| crystal | space group | case | functional | result | measured |
|---|---|---|---|---|---|
| Na₂Ba₂OTe₂ | I4/mmm | - | r2SCAN+rVV10 | magnetic moment 0.00 μB/atom | - |
| LiNiGa2 | Fm-3m | - | phonons alone in PBEsol, at 300 K | electron λ_mfp(300 K) 14.3 nm | - |
| ZrSiS | I4/mmm | - | r²SCAN | magnetic moment 0.00 μB/atom | - |
| Li₃(OH)₂I | Pmmn | - | r2SCAN+D4 | magnetic moment 0.00 μB/atom | - |
| NH₄CdCl₃ | Pnma | - | HSE | computed minimum direct band gap 5.25 eV | - |
| HfGeTe | P4/nmm | - | r²SCAN | volume per atom 23.6 Å³ per atom | volume = 21.22 Å³/atom (diffraction) |
| BePO₂N | Cc | wavelength: 532 | crystal optics for second-harmonic generation (r2SCAN's bands, shifted to HSE06's gap) | SHG walk-off angle (best PM direction, 532 nm fundamental) 2.2 °; birefringence at a wavelength of 532 nm 0.090; min. phase-matched λ_2ω 204 nm | - |
| Nb₄CoCu | P4/mcc | - | r²SCAN | calculated density 8.67 g/cm3; cohesive energy 5.73 eV per atom; density of states at the Fermi level 1.134 per eV per atom | - |